Y$_{3}$FeO$_{6}$ in Cmc2$_{1}$ | r2SCAN+U | mean on-site interatomic force constant (IFC) for Y: 233 N/m | mean on-site interatomic force constant (IFC) for Fe: 344 N/m | mean on-site interatomic force constant (IFC) for O: 180 N/m
Ba6PtRu2O12Cl2 in P-3m1, at 300 K | r2SCAN meta-GGA | phonon thermal conductivity (κ$_{ph}$): 1.1 W m⁻¹ K⁻¹ | lattice contribution to thermal conductivity in the isotopically pure limit: 1.1 W m⁻¹ K⁻¹ | polycrystalline lattice thermal conductivity (100 nm grain size): 0.99 W m⁻¹ K⁻¹ | lattice heat diffusivity: 0.62 mm²/s | C$_{V}$: 1.80 MJ/(m³ K) | heat-capacity-weighted phonon–phonon linewidth in per cent of frequency: 4.0
AgIn4AlSe8 in P-42m | r2SCAN and r2SCAN+rVV10 (remark: signs depend on the cell's orientation) | Pockels coefficient r$_{41}$: 5.13 pm/V | Pockels coefficient r$_{63}$: 4.03 pm/V
NbMo$_{7}$ in P4/mmm | r2SCAN meta-GGA | intrinsic resistivity at 300 K: 7 micro-ohm cm
HfTiO4 in I41/a | r2SCAN meta-GGA | frequency of the strongest IR mode: 588 cm-1 | I$_{IR}$ of the strongest band: 3397 km/mol | ΣI_IR: 7926 km/mol | wavenumber of the highest-lying longitudinal polar phonon: 837 cm-1
ScNiP in Pnma | r2SCAN with spin–orbit coupling (remark: The undoped crystal's own electrons and holes change the coefficient by 10 μV/K or more up to 10²⁰ per cm³ at 300 K, up to 10²⁰ at 600 K and up to 10²¹ at 900 K, and the second set's often at heavier doping and lower temperature too. Those values, of which some even have their sign reversed, hang on the overlap, and on giving electrons and holes the same relaxation time. r2SCAN can close a real gap. HSE06 gives these bands no gap) | σ$_{cc}$/τ at zero doping and T = 300 K: 7.7 ×10¹⁸ per Ω m s | σ$_{cc}$/τ at zero doping and T = 600 K: 13 ×10¹⁸ per Ω m s | σ$_{cc}$/τ at zero doping and T = 900 K: 20 ×10¹⁸ per Ω m s
SrWN$_{3}$ in P1 | HSE06 with spin–orbit coupling | intrinsic S at T = 900 K (DOS scattering model): -886 uV/K
4H-GaSe, at T = 300 K | r2SCAN+rVV10 | phononic part of the thermal conductivity for heat flow along the crystallographic a axis: 25 W m⁻¹ K⁻¹ | LTC along the b-axis: 25 W m⁻¹ K⁻¹ | κ$_{ph}$ ∥ c: 1.2 W m⁻¹ K⁻¹; vs experiment: GaSe (P-6m2): thermal conductivity 2 W/(m K) (single crystal, along c, 300 K, read from curves of Guseinov & Rasulov 1966); GaSe (phase not stated): thermal conductivity 9 W/(m K) (in the basal plane)
Cu$_{2}$InAlSe$_{4}$ in I$\bar{4}$2m | r2SCAN meta-GGA | ε$_{∞}$: 8.74 | ionic contribution to the dielectric constant: 2.54 | n: 2.96 | optical anisotropy Δn: 0.030 | reflectance in the transparent region below the gap: 0.244 | electronic polarizability: 31.7 Å³ per formula unit
Hf$_{2}$Pt$_{2}$GaSb in I$\bar{4}$2d | r2SCAN meta-GGA | C$_{11}$: 224 GPa | C$_{12}$: 120 GPa | C$_{13}$: 118 GPa | C$_{33}$: 222 GPa | C$_{44}$: 79.8 GPa | C$_{66}$: 79.6 GPa
ordered PtSe$_{0.5}$S$_{0.5}$ in P$\bar{4}$m2, holes | HSE06 with spin–orbit coupling | S (900 K, doping 1e+18 cm⁻³): 779 uV/K | S (900 K, doping 1e+19 cm⁻³): 585 uV/K | S (900 K, doping 1e+20 cm⁻³): 389 uV/K | S (900 K, doping 1e+21 cm⁻³): 202 uV/K
BaZr$_{2}$F$_{10}$ in C2/c, electrons | HSE06 with spin–orbit coupling | S (600 K, doping 1e+18 cm⁻³): -735 uV/K | S (600 K, doping 1e+19 cm⁻³): -537 uV/K | S (600 K, doping 1e+20 cm⁻³): -338 uV/K | S (600 K, doping 1e+21 cm⁻³): -143 uV/K
Cs$_{2}$Pt$_{3}$Se$_{4}$ in Fmmm | r2SCAN and r2SCAN+rVV10 | wavenumber of the highest-lying longitudinal polar phonon: 225 cm-1
BaAg$_{2}$ZrS$_{4}$ in I222, at T = 300 K | r2SCAN+rVV10 | third-order force as a percentage of the second-order force for classical thermal displacements: 21 | % of heat-carrying phonon scattering from 4ph processes: 23 | coherence contribution to lattice thermal conductivity in percent: 23
PtVO$_{4}$ in I4$_{1}$md, at T = 600 K | r2SCAN meta-GGA | single-grain lattice thermal conductivity κ$_{l}$ (a axis, 100 nm grain): 5.8 W m⁻¹ K⁻¹ | κ$_{L}$ along b in a single 100 nm grain: 5.8 W m⁻¹ K⁻¹ | intragrain lattice thermal conductivity along c for a grain size of 100 nm: 7.9 W m⁻¹ K⁻¹
TiP2S6 in R3 | r2SCAN+rVV10 and r2SCAN | C$_{11}$: 78.3 GPa | C$_{12}$: 22.0 GPa | C$_{13}$: 2.1 GPa | C$_{33}$: 30.1 GPa | C$_{44}$: 7.7 GPa | C$_{14}$: -0.4 GPa
CsAuS in Cmcm, electrons | r2SCAN with spin–orbit coupling | peak τ-scaled power factor σS²/τ at 300 K: 5.4 ×10¹⁰ W/(m K² s) | peak τ-scaled power factor σS²/τ at 600 K: 20 ×10¹⁰ W/(m K² s) | peak τ-scaled power factor σS²/τ at 900 K: 40 ×10¹⁰ W/(m K² s)
AgHg$_{2}$BS$_{4}$ in Pmn2$_{1}$ | HSE06 hybrid DFT | ε$_{∞}$: 7.12 | n: 2.67 | optical anisotropy Δn: 0.131 | reflectance in the transparent region below the gap: 0.207 | electronic polarizability: 26.7 Å³ per formula unit
NaCu2O2 in Pnma | r2SCAN meta-GGA | Na phonon band center: 220 cm-1 | Cu phonon band center: 186 cm-1 | O phonon band center: 434 cm-1
CdZnSeS in R3m | r2SCAN meta-GGA | largest component of the Pockels tensor: 4.47 pm/V | largest product of the cubed refractive index and the Pockels coefficient: 69.3 pm/V | largest n³r divided by the dielectric constant along the field: 7.35 pm/V
Zn$_{3}$Mn$_{9}$O$_{16}$ in P$\bar{4}$m2 | r2SCAN+U and HSE06 (remark: signs depend on the cell's orientation) | piezoelectric strain constant d15: 1.3 pC/N | piezoelectric strain constant d31: 0.3 pC/N
Sr$_{2}$Cu$_{2}$ZnO$_{2}$Se$_{2}$ in I4/mmm | r2SCAN meta-GGA | rate of change of the top mode's frequency with pressure: 8.9 cm-1/GPa | Grüneisen parameter of the highest-frequency mode: 1.37 | minimum mode Grüneisen parameter for frequencies at or above 50 cm-1: 0.73 | B: 77 GPa
AgNbO(SeO$_{3}$)$_{2}$ in Cmcm | r2SCAN with spin–orbit coupling (remark: The holes are so heavy that they may hop rather than move in bands, which the calculation assumes) | thermopower S (undoped, a direction, 900 K): -572 uV/K | undoped b-axis Seebeck coefficient at 900 K: 274 uV/K | undoped c-axis Seebeck coefficient at 900 K: -976 uV/K
hexagonal WC in P-6m2, W 4f7/2 core level | HSE06 hybrid DFT | binding energy relative to the Fermi level: 31.32 eV